Computed values

Al1 As3 Ga3 N1 (No. 25), on the lattice of Ga3AlP3N
functional: PET-OMat-S (machine-learned potential)
lowest zone-center optical phonon frequency (negative if imaginary): 42.85 cm⁻¹

ScAl4N5 (I-4m2)
functional: r²SCANh
calculated direct band gap: 3.807 eV
observed: Sc0.20Al0.80N (wurtzite, P63mc): band gap = 5.4 eV (film, optical absorption)

Co2 Ni1 Pt1 Ru2 (No. 123)
functional: r²SCAN
volume per atom: 12.8 Å³/atom

Ba1 Si2 (No. 212), +1% biaxial strain in the (111) plane
functional: HSE
volume per atom: 25.7 Å³/atom
observed: unstrained Ba1 Si2 (P-3m1): volume = 25.20 Å³/atom (diffraction)

Ca1 Co1 La1 Rh1 (No. 38)
functional: r²SCAN
remark: doubtful: it relaxed to a cell whose proportions differ from the given one's by over 8%
near-Fermi-level density of states (DOS, window half-width ≈ 0.2 eV): 0.802 states/eV per atom
mean Fermi speed: 2.705 10⁵ m/s
near-EF spin polarization: -40.58 %
arithmetic mean of the Voigt and Reuss shear moduli: 18.78 GPa
Hill Young's modulus EH: 49.88 GPa
maximum site-projected spin moment: 1.774 Bohr magnetons

O3 Pt1 Sr1 (No. 74)
functional: r²SCAN
remark: without LO-TO splitting
maximum zone-center phonon frequency (no LO-TO splitting): 640 cm⁻¹

Cd1 F2 I2 Rb2 (No. 139), -1% biaxial strain in the (001) plane
functional: r²SCAN
lowest zone-center optical phonon frequency (negative if imaginary): 40.20 cm⁻¹
mean electronic dielectric constant ε∞: 3.131
directionally averaged long-wavelength refractive index: 1.769
birefringence Δn (ne − no): 0.139

Hg2 Se4 Te1 Zn3 (No. 160), at 6 GPa
functional: r²SCANh
volume per atom: 24.2 Å³/atom

C1 Nb2 (No. 164), +2.4% biaxial strain in the (10-10) plane
functional: LAK
volume per atom: 15.2 Å³/atom

B27 TiSi, +1.12% shear strain between [100] and [010]
functional: HSE
calculated VBM–CBM gap: 0.00 eV
observed: unstrained TiSi (Pnma): band gap = 0 eV (metallic, no gap)

As2 Ga4 In1 Sb3 (No. 160)
functional: PET-OMAD-S (machine-learned potential)
arithmetic mean of the Voigt and Reuss shear moduli: 25.00 GPa
Hill Young's modulus EH: 64.39 GPa
elastic stiffness constant C11: 85.52 GPa
elastic stiffness constant C12: 32.40 GPa
elastic stiffness constant C13: 29.78 GPa
elastic stiffness constant C33: 100.7 GPa

VPt3 (Pm-3m)
functional: r²SCAN+rVV10
remark: doubtful
net magnetic moment μ: 0.33 μ_B/atom
observed: saturation moment per atom = 0.025 μB (4.2 K, high-field magnetization to 150 kOe)

Nb5Ag (Cmmm), +1.5% uniaxial strain along [100]
functional: MACE-MPA-0 (machine-learned potential)
strain-induced change in total energy: 1.267 meV per atom
σ_uniaxial (tensile > 0): 1.515 GPa

Cu1 Zr2 (No. 12), at 2.5 GPa
functional: GGA-PBEsol
near-Fermi-level density of states (DOS, window half-width ≈ 0.2 eV): 0.976 states/eV per atom

Ac1 La2 Na3 Te6 (No. 12)
functional: PET-OMat-S (machine-learned potential)
volume per atom: 35.9 Å³/atom

Na2ClBr (R-3m)
functional: PBEsol+D3(BJ)
volume per atom: 22.5 Å³/atom

Au4 Br3 I1 Se4 (No. 1)
functional: GGA-PBEsol
remark: doubtful
hole effective mass mh* harmonically averaged over directions: 1.254 mₑ

Mg2Sc2Ir4B (I4/mmm)
functional: HSE
calculated VBM–CBM gap: 0.00 eV

Be1 Se5 Zn4 (No. 82)
functional: r²SCAN
ρ_calc: 5.140 g/cm3
average distance from each atom to its closest neighbor: 2.348 Å
unit-cell edge length a: 8.787 Å
cell length c: 5.569 Å
mean distance between the zinc site and the 4 closest atoms: 2.450 Å

AgCdAsO4 (I-4)
functional: r²SCAN
volume per atom: 16.6 Å³/atom

Ag2 Sn3 Sr1 (No. 191)
functional: r²SCAN
E_form: -0.20 eV/atom

C2 Co4 La1 Ni2 Sc1 (No. 139)
functional: HSE
volume per atom: 11.8 Å³/atom

SrZnGa2O5 (C2)
functional: r²SCAN+D4
E_form: -2.14 eV/atom

F6 Pd1 Pt1 (No. 148), +0.5% uniaxial strain along [0001]
functional: r²SCAN
volume per atom: 13.2 Å³/atom
observed: unstrained F6 Pd1 Pt1 (R-3): volume = 13.11 Å³/atom (diffraction)